Simulation summary

Calculations on Hg4SeTe3 (R-3m) (on the lattice of Pb4SeTe3) with PBEsol (remark: doubtful) yield a density of states within about 0.2 eV of the Fermi level of 0.619 states/eV per atom.
Calculations on rhombohedral ordered Ba<sub>0.5</sub>Ca<sub>0.5</sub>O (R-3m, rhombohedral) with PBE+D3(BJ) yield a density of states within about 0.2 eV of the Fermi level of 0.344 states/eV per atom and a mean Fermi velocity of 1.616 10⁵ m/s.
With LDA, we obtain for hexagonal CdIn<sub>2</sub>GeO<sub>6</sub> (P-6m2, hexagonal) a density of states within about 0.2 eV of the Fermi level of 0.079 states/eV per atom.
Calculations on Ba2Fe2OS2F2 (I4/mmm) with PBEsol yield a density of states within about 0.2 eV of the Fermi level of 0.452 states/eV per atom and a largest spin moment on one atom of 3.295 μB.
With PBEsol, we obtain for tetragonal WAl<sub>3</sub> (I4/mmm, tetragonal) a density of states within about 0.2 eV of the Fermi level of 0.667 states/eV per atom and a mean Fermi velocity of 3.898 10⁵ m/s.
Calculations on monoclinic TaPtTe<sub>4</sub> (C2/m, monoclinic) (at a pressure of 4 GPa) with LDA yield a density of states within about 0.2 eV of the Fermi level of 0.598 states/eV per atom.
Calculations on L10 NiFe (P4/mmm) with LAK yield a density of states within about 0.2 eV of the Fermi level of 0.582 states/eV per atom, a mean Fermi velocity of 5.297 10⁵ m/s, a spin polarisation near the Fermi level of -59.02 % and a largest spin moment on one atom of 3.006 μB. In experiments on NiFe (alloy, Fm-3m), the ordered moment is 2.6 μB (for Fe, neutron diffuse scattering).
Calculations on YPt3B (Pm-3m) with LDA yield a density of states within about 0.2 eV of the Fermi level of 0.587 states/eV per atom.
With LDA, we obtain for V2SSe3 (P3m1) (+2% biaxial strain in the (0001) plane) a density of states within about 0.2 eV of the Fermi level of 0.665 states/eV per atom, a spin polarisation near the Fermi level of -26.23 %, a largest spin moment on one atom of 0.779 μB and a mean in-plane stress, positive in tension of 3.622 GPa.
Calculations on tetragonal SRO (I4/mcm, tetragonal) (biaxially strained by +1% in the (001) plane, cell otherwise fixed) with PBEsol yield a density of states within about 0.2 eV of the Fermi level of 0.551 states/eV per atom, a spin polarisation near the Fermi level of -19.87 %, a largest spin moment on one atom of 0.867 μB, an energy relative to the unstrained cell of 2.983 meV/atom and a mean in-plane stress, positive in tension of 3.905 GPa. When unstrained SrRuO3 (Pnma) is measured, the ordered moment is 1.4 μB (for Ru, neutron powder diffraction).
Calculations on rhombohedral Nb<sub>2</sub>CSi (R-3m, rhombohedral) with LDA yield a density of states within about 0.2 eV of the Fermi level of 0.672 states/eV per atom and a mean Fermi velocity of 4.905 10⁵ m/s.
Calculations on rutile rhodium dioxide with BLYP yield a density of states within about 0.2 eV of the Fermi level of 0.710 states/eV per atom.
Calculations on monoclinic HfPtTe<sub>4</sub> (P2/m, monoclinic) with LDA yield a density of states within about 0.2 eV of the Fermi level of 0.409 states/eV per atom.
With PBE, we obtain for tetragonal SiGe<sub>2</sub>C (P-4m2, tetragonal) (uniaxially strained by +1.5% along [100]) a density of states within about 0.2 eV of the Fermi level of 0.054 states/eV per atom, an energy relative to the unstrained cell of 1.979 meV/atom and a uniaxial stress, positive in tension of 2.494 GPa.
With rev-vdW-DF2, we obtain for trigonal Ge<sub>2</sub>Si<sub>3</sub>C<sub>3</sub>Sn<sub>2</sub> (P3m1, trigonal) (+0.5% equibiaxial strain in (0001)) a density of states within about 0.2 eV of the Fermi level of 0.166 states/eV per atom, an energy relative to the unstrained cell of 0.511 meV/atom and a mean in-plane stress, positive in tension of 1.128 GPa.
Calculations on orthorhombic W<sub>3</sub>GeSn<sub>5</sub> (Fmm2, orthorhombic) with WC yield a density of states within about 0.2 eV of the Fermi level of 0.313 states/eV per atom.
With WC, we obtain for hexagonal zinc telluride (P6<sub>3</sub>/mmc, hexagonal) (at a pressure of 1 GPa) a density of states within about 0.2 eV of the Fermi level of 0.275 states/eV per atom and a mean Fermi velocity of 5.845 10⁵ m/s.
Calculations on simple cubic bismuth with WC yield a density of states within about 0.2 eV of the Fermi level of 0.536 states/eV per atom and a mean Fermi velocity of 17.13 10⁵ m/s.
Calculations on hexagonal ZrIr<sub>3</sub>B<sub>2</sub> (P6/mmm, hexagonal) (lattice fixed to that of ZrCo<sub>3</sub>B<sub>2</sub>) with PBE yield a density of states within about 0.2 eV of the Fermi level of 0.345 states/eV per atom.
With PBE, we obtain for MoC (P63/mmc) (on the lattice of MoN) a density of states within about 0.2 eV of the Fermi level of 0.354 states/eV per atom and a mean Fermi velocity of 3.708 10⁵ m/s.
With PBEsol, we obtain for hexagonal ScAuGe (P6<sub>3</sub>mc, hexagonal) (remark: doubtful) a density of states within about 0.2 eV of the Fermi level of 0.187 states/eV per atom.
Calculations on hexagonal tantalum diselenide (P6<sub>3</sub>/mmc, hexagonal) with LDA yield a density of states within about 0.2 eV of the Fermi level of 0.770 states/eV per atom.
Calculations on δ-WN (P-6m2) with AM05 yield a density of states within about 0.2 eV of the Fermi level of 0.517 states/eV per atom and a mean Fermi velocity of 7.021 10⁵ m/s.
With PBEsol, we obtain for NbSiC2 (P63mc) (at 5 GPa) a density of states within about 0.2 eV of the Fermi level of 0.413 states/eV per atom.
With PBE, we obtain for orthorhombic HfVW (Imma, orthorhombic) a density of states within about 0.2 eV of the Fermi level of 1.242 states/eV per atom.
With PBEsol, we obtain for hexagonal CsScBr<sub>3</sub> (P6<sub>3</sub>/mmc, hexagonal) a density of states within about 0.2 eV of the Fermi level of 0.446 states/eV per atom.
Calculations on Li2VSe2 (Fmm2) with PW91 yield a density of states within about 0.2 eV of the Fermi level of 0.507 states/eV per atom, a spin polarisation near the Fermi level of 99.91 % and a largest spin moment on one atom of 2.912 μB.
Calculations on tetragonal Zr<sub>2</sub>HF (P-4m2, tetragonal) (at a pressure of 6 GPa) with AM05 yield a density of states within about 0.2 eV of the Fermi level of 0.430 states/eV per atom and a mean Fermi velocity of 3.382 10⁵ m/s.
With LAK, we obtain for cubic LaPd<sub>3</sub>B (Pm-3m, cubic) a density of states within about 0.2 eV of the Fermi level of 0.815 states/eV per atom.
Calculations on Cd2NF (R-3m) (+0.5% uniaxial strain along [0001]) with RPBE yield a density of states within about 0.2 eV of the Fermi level of 0.128 states/eV per atom, an energy relative to the unstrained cell of 0.065 meV/atom and a uniaxial stress, positive in tension of 0.363 GPa.
Calculations on TaSi2 (I4/mmm) with LDA yield a density of states within about 0.2 eV of the Fermi level of 0.286 states/eV per atom.
With r²SCAN, we obtain for orthorhombic ZrTaGe2 (Immm) a density of states within about 0.2 eV of the Fermi level of 0.416 states/eV per atom and a mean Fermi velocity of 6.320 10⁵ m/s.